Calculated properties

rocksalt LiCl, (110) in-plane biaxial strain of -1% | PET-OMAD-S (machine-learned potential) (remark: without LO-TO splitting) | highest zone-center phonon frequency 223 cm-1; vs observed: LiCl (Fm-3m): highest zone-centre phonon = 201 cm⁻¹ (film, far-infrared transmission)
Al2PbSnO6 (Pmm2) | SevenNet-l3i5 (machine-learned potential) (remark: without LO-TO splitting) | highest zone-center phonon frequency 761 cm-1
trigonal SnGe₂Te₃ (P3m1, no. 156) | DFT-PBEsol (remark: without LO-TO splitting) | highest zone-center phonon frequency 166 cm-1
orthorhombic SrBiO₂I (Cmcm, no. 63), uniaxial strain ε = -0.5% along [100] | PET-OMAD-S (machine-learned potential) (remark: without LO-TO splitting) | highest zone-center phonon frequency 508 cm-1
monoclinic Pb₂AsPS₆ (C2/m, no. 12) | PET-MAD-S 1.6 (machine-learned potential) (remark: without LO-TO splitting) | highest zone-center phonon frequency 281 cm-1
orthorhombic ordered Hf₀.₂₅Ti₀.₇₅O₂ (Cmmm, no. 65) | DFT-PBEsol (remark: without LO-TO splitting) | highest zone-center phonon frequency 799 cm-1
orthorhombic Ga₄Al₂P₅As (Pmm2, no. 25) | DFT-PBEsol (remark: without LO-TO splitting) | highest zone-center phonon frequency 455 cm-1
trigonal scandium iron nitride Sc₅FeN₆ (P-3m1, no. 164) | PET-OMat-S (machine-learned potential) (remark: without LO-TO splitting) | highest zone-center phonon frequency 641 cm-1